Simulation summary

Experiment gives BN (hexagonal (h-BN), P63/mmc) a band gap of 5.8 eV (reflection). GW (G0W0@PBE) predicts that BN (Fmm2) has a calculated VBM–CBM gap of 4.9 eV.
DFT-PBE gives Ni₅S₈ (C2/m, monoclinic) a cell volume per atom of 16 Å³ per atom.
PBE+U predicts that RbNiGe₃O₈ (C2, monoclinic) has a net spin moment of 0.0 μ_B/atom.
DFT-PBE predicts that BiRuO₃ (R3c, rhombohedral) has a density of states N(E) averaged over approximately EF ± 0.2 eV of 0.598 states/eV per atom.
GFN1-xTB (tight binding) gives SnGe9Si6 (P3m1) (+1% uniaxial strain along [0001]) a total energy per atom referenced to zero strain of 0.897 meV per atom and an axial stress under uniaxial loading (tensile positive) of 1.185 GPa.
In the lab, unstrained Ba2ZrTiO6 (alloy, Pm-3m) shows a band gap of 3.3 eV (diffuse reflectance). PW91 gives Ba₂ZrTiO₆ (P4/mmm, tetragonal) (+2% biaxial strain in the (001) plane) a calculated VBM–CBM gap of 2.1 eV.
DFT-PBEsol gives CrMoO₆ (P42₁2, tetragonal) a density of states N(E) averaged over approximately EF ± 0.4 eV of 0.107 states/eV per atom.
SevenNet-l3i5 (machine-learned potential) gives La2CF (R-3m) an elastic modulus C44 of 14.84 GPa, a ν_VRH of 0.355, an aggregate compressional wave velocity VP of 4.079 km/s, a transverse elastic wave velocity in the polycrystal of 1.932 km/s and a Debye temperature derived from elastic moduli of 237.1 K.
r2SCAN+D3(BJ) predicts that ScGaTe3 (P3m1) has a cell volume per atom of 32 Å³ per atom.
Experimentally, YTaO4 (M' monoclinic, P2/c) has a formation enthalpy of -2067 kJ/mol, or -3.571 eV/atom (powder, 298 K, oxide melt solution calorimetry with literature oxide enthalpies). DFT-r2SCAN predicts that yttrium orthotantalate (YTaO₄) (I-4m2, tetragonal) (remark: doubtful: it includes the strain energy of another functional's geometry) has a ΔHf of -3.5 eV per atom.
DFT-PBE predicts that MgTiCo₆C₂ (P4/mmm, tetragonal) (-1% uniaxial strain along [100]) has a calculated VBM–CBM gap of 0.0 eV.
DFT-r2SCAN gives Sc5In2N7 (I4/mmm) (-2% biaxial strain in the (110) plane) (remark: doubtful) a harmonic average of the effective mass of holes over crystal directions of 0.411 m0.
DFT-PBEsol gives TaNb₂P₃ (C2/m, monoclinic) a cell volume per atom of 16 Å³ per atom.
DFT-PBEsol predicts that potassium tetrafluorochlorate(III) (KClF₄) (I4/mcm, tetragonal) (on the lattice of KBrF4) has a softest optical mode frequency at q = 0 (negative if unstable) of 57.24 1/cm.
Tersoff (force field) predicts that wurtzite ZnO (P63mc) (-2% uniaxial strain along [0001]) has a total energy per atom referenced to zero strain of 2.184 meV per atom and an axial stress under uniaxial loading (tensile positive) of -2.952 GPa.
DFT-PBE gives MnFePtNi₅ (Pmmm, orthorhombic) a density of states N(E) averaged over approximately EF ± 0.2 eV of 0.689 states/eV per atom, a spin polarization near the Fermi level of -41.87 % and a largest single-site spin moment (m_max) of 3.382 μB.
DFT-PBEsol gives CdZn5P4 (P-42m) a ΔHf of 0.1 eV per atom.
DFT-r2SCAN gives Ge5Sn7 (Pmm2) a density of states N(E) averaged over approximately EF ± 0.4 eV of 0.070 states/eV per atom.
DFT-PBEsol predicts that AgNbS₃ (R3c, rhombohedral) has a cell volume per atom of 20 Å³ per atom.
DFT-PBEsol predicts that Mg₂H₂GeO₅ (Imm2, orthorhombic) (on the lattice of Mg2H2SiO5) has a nearest-neighbor distance averaged over all atoms of 1.511 Å.
HSE06@PBE predicts that Ba₂ZrPbO₆ (P4/mmm, tetragonal) (+0.5% biaxial strain in the (110) plane) has a calculated lowest direct band-gap energy E_dir of 3.035 eV.
DFT-PBEsol predicts that OsRuB₄ (Pmm2, orthorhombic) (+2% biaxial strain in the (001) plane) has a density of states N(E) averaged over approximately EF ± 0.2 eV of 0.218 states/eV per atom, a total energy per atom referenced to zero strain of 14.31 meV per atom and an average of the two in-plane principal stresses (tension taken as positive) of 12.31 GPa.
DFT-r2SCAN gives TiNbO₄ (P-4m2, tetragonal) (remark: doubtful: it includes the strain energy of another functional's geometry) a ΔHf of -2.9 eV per atom.
PBE+U predicts that lithium hexafluoromanganate(IV) (Li₂MnF₆) (P-42₁m, tetragonal) has a density of states N(E) averaged over approximately EF ± 0.4 eV of 0.306 states/eV per atom, a spin polarization near the Fermi level of 87.78 % and a largest single-site spin moment (m_max) of 3.290 μB.
MACE-MPA-0 (machine-learned potential) gives ScTi₂FeO₆ (R3, rhombohedral) a cell volume per atom of 11 Å³ per atom.
PET-OMat-S (machine-learned potential) predicts that SrTiNi2As2 (R3m) has a softest optical mode frequency at q = 0 (negative if unstable) of 72.13 1/cm.
DFT-PBE predicts that MgCdSn₂O₆ (R3, rhombohedral) (+2% biaxial strain in the (0001) plane) (remark: doubtful) has a harmonic average of the effective mass of holes over crystal directions of 2.256 m0.
PET-MAD-S 1.6 (machine-learned potential) gives Li2TaNbO6 (R-3) (-1.5% uniaxial strain along [11-20]) a cell volume per atom of 10 Å³ per atom.
PBE+D3(BJ) predicts that WMo2TaTe8 (Pm) has a mass per unit volume of 8.982 g/cm3, a nearest-neighbor distance averaged over all atoms of 2.741 Å, a lattice parameter along the a axis of 6.381 Å, a cell length b of 3.486 Å, a unit cell dimension c of 13.15 Å and a conventional unit cell angle β of 94.28 degrees.
DFT-r2SCAN predicts that HgMgSe2 (R3m) has a cell volume per atom of 28 Å³ per atom.
Experiment gives unstrained Co3Sn2S2 (rhombohedral, R-3m) a = 5.369, c = 13.175 Å (298 K) and a density of 7.25 g/cm³ (298 K, calculated from X-ray cell). DFT-PBE predicts that Co3Sn2S2 (R-3m) (+1.5% biaxial strain in the (10-10) plane) has a unit cell dimension c of 13.36 Å, a mass per unit volume of 7.070 g/cm3, a nearest-neighbor distance averaged over all atoms of 2.319 Å, a minimum first-shell coordination distance d_min of Sn of 2.681 Å, a first-shell Sn bond distance (max.) of 2.942 Å and a (10-10) out-of-plane strain of -1.171 %.
PBE+D3(BJ) predicts that Mo2S3Se (Cm) (remark: doubtful) has an electron effective mass of 0.61 m0.